Calculated properties

r2SCAN linear response predicts that β-iron selenide (P4/nmm) has a magnon band width W$_{mag}$ (linear-response method) of 258 meV, a linear-response Curie–Weiss temperature Θ$_{CW}$ of -1022 K and a spin-wave velocity v$_{sw}$ from linear-response theory of 88.5 km s⁻¹.

DFT-r2SCAN gives orthorhombic nickel oxyhydroxide (Pmn2$_{1}$) an E$_{form}$ of -1.1 eV atom⁻¹. Experimentally, NiO(OH) (phase not stated) has a formation enthalpy of -391.2 kJ/mol (298 K).

DFT-r2SCAN gives LaPtAl2 (Cmcm) a total magnetic moment per atom of 0.0 μ_B/atom.

DFT-r2SCAN predicts that tetragonal ScRu$_{2}$Pd$_{2}$Al$_{3}$ (P$\bar{4}$m2) has an average volume per atom of 14 A^3/atom.

DFT-r2SCAN predicts that Sr2InTaO6 (Fm-3m) has a calculated smallest valence-to-conduction band separation at the same k-point of 4.91 eV. Measurements on Sr2InTaO6 (P21/c) find a band gap of 3.84 eV (powder, diffuse reflectance).

DFT-r2SCAN predicts that tetragonal MnSn (P4/mmm) has a maximum magnetic moment on an individual atom of 4.05 μ_B, a saturation magnetic polarisation J$_{s}$ of 0.00 T, a magnitude of the spin polarisation of the Fermi-level density of states of 0.0 % and an energy of the lowest non-ferromagnetic order relative to the ferromagnetic state of -201.2 meV per magnetic atom.

HSEsol gives hexagonal NaSnN (P6$_{3}$mc) an E$_{form}$ of -0.1 eV atom⁻¹.

DFT-r2SCAN predicts that ThNi2Sn2 (P4/nmm) has a mass density of 9.90 g/cc, a formation energy with respect to competing phases of -7 meV per atom, a cohesive energy per atom of 4.88 eV atom⁻¹ and a DOS(E$_{F}$) of 0.45 per eV per atom.

r2SCAN+U predicts that orthorhombic YMn2O5 (Pbam, #55) has an average volume per atom of 11 A^3/atom.

r2SCAN+D3 gives triclinic Mg(OH)$_{2}$·H$_{2}$O (P1) a calculated smallest valence-to-conduction band separation at the same k-point of 5.14 eV.

DFT-r2SCAN gives orthorhombic NaAcRe$_{2}$O$_{6}$ (Pmn2$_{1}$) a calculated VBM–CBM gap of 1.3 eV.

r2SCAN+rVV10 gives orthorhombic vanadium(III) oxybromide (Pmmn) a mass density of 4.54 g/cc, a formation energy with respect to competing phases of 16 meV per atom and a cohesive energy per atom of 5.09 eV atom⁻¹. In the lab, it shows a density of 4.53 g/cm³ (X-ray density).

DFT-r2SCAN predicts that HgPaO2(PO4) (P4/nmm) (no spin) has an E$_{form}$ of -2.5 eV atom⁻¹.

DFT-PBE predicts that cubic HfTaMo$_{4}$ (F$\bar{4}$3m) has a mass density of 11.68 g/cc, a cohesive energy per atom of 6.71 eV atom⁻¹ and a DOS(E$_{F}$) of 0.60 per eV per atom.

r2SCAN+U gives monoclinic LiGa$_{4}$VO$_{8}$ (C2/m) a calculated smallest valence-to-conduction band separation at the same k-point of 1.63 eV.

DFT-r2SCAN predicts that tetragonal Li$_{2}$CuAuO$_{4}$ (P4$_{2}$/mnm) (metal: Li, role: anode) has an average potential for lithium uptake down to 0.05 V of 1.58 V, a capacity for lithium uptake on discharge to 0.05 V of 812 mAh/g and a volumetric change when discharged against lithium to a 0.05 V cut-off of 126 %.

DFT-HSE06 predicts that cubic zinc cyanide (P$\bar{4}$3m) has a calculated smallest valence-to-conduction band separation at the same k-point of 7.86 eV.

r2SCAN+U gives trigonal KCo$_{2}$F$_{6}$ (P312) (remark: the magnetic order is undecided) a total magnetic moment per atom of 0.8 μ_B/atom.

DFT-PBE predicts that tetragonal CuPO$_{3}$ (I$\bar{4}$m2) has an average volume per atom of 24 A^3/atom.

DFT-r2SCAN gives ThUBiN (P4/nmm) a mass density of 11.71 g/cc, a formation energy with respect to competing phases of 109 meV per atom, a cohesive energy per atom of 5.71 eV atom⁻¹ and a DOS(E$_{F}$) of 0.68 per eV per atom.

DFT-r2SCAN predicts that Mg2RhH6 (Fm-3m) has a mass density of 3.68 g/cc, a formation energy with respect to competing phases of 72 meV per atom and a DOS(E$_{F}$) of 0.22 per eV per atom.

r2SCAN+rVV10 predicts that As2TeSe2 (Cm) has an E$_{form}$ of 0.0 eV atom⁻¹.

DFT-r2SCAN gives orthorhombic ThCoGe (Pnma) a bulk modulus B$_{0}$ of 96 GPa.

r2SCAN+rVV10 gives La2TeF4 (R-3m) an average volume per atom of 18 A^3/atom.

r2SCANh predicts that NaInS2 (R-3m) has an E$_{form}$ of -1.1 eV atom⁻¹.

DFT-PBE gives monoclinic BaFeAs$_{2}$ (P2$_{1}$/m) an E$_{form}$ of -0.6 eV atom⁻¹.

DFT-PBE predicts that tetragonal Ta$_{8}$PdSe (P4/nmm) has a mass density of 14.60 g/cc, a formation energy with respect to competing phases of -7 meV per atom, a cohesive energy per atom of 7.36 eV atom⁻¹ and a DOS(E$_{F}$) of 0.90 per eV per atom.

r2SCAN+U gives orthorhombic MgVO$_{3}$ (Cmcm) an average volume per atom of 14 A^3/atom. In experiments on MgVO3 (Cmmm), the volume is 13.88 Å³/atom (diffraction).

r2SCAN+rVV10 gives Li3AcI6 (C2) a mass density of 4.72 g/cc, a formation energy with respect to competing phases of 54 meV per atom and a cohesive energy per atom of 3.25 eV atom⁻¹.

r2SCAN+U predicts that MnGaO3 (Cc) has a mass density of 5.72 g/cc.

DFT-r2SCAN predicts that Hf2MoBe3 (P63/mmc) has a total magnetic moment per atom of 0.0 μ_B/atom.

r2SCAN+rVV10 gives rhombohedral K$_{2}$NaCoCl$_{6}$ (R$\bar{3}$) a mass density of 2.65 g/cc, a formation energy with respect to competing phases of 23 meV per atom and a cohesive energy per atom of 3.30 eV atom⁻¹.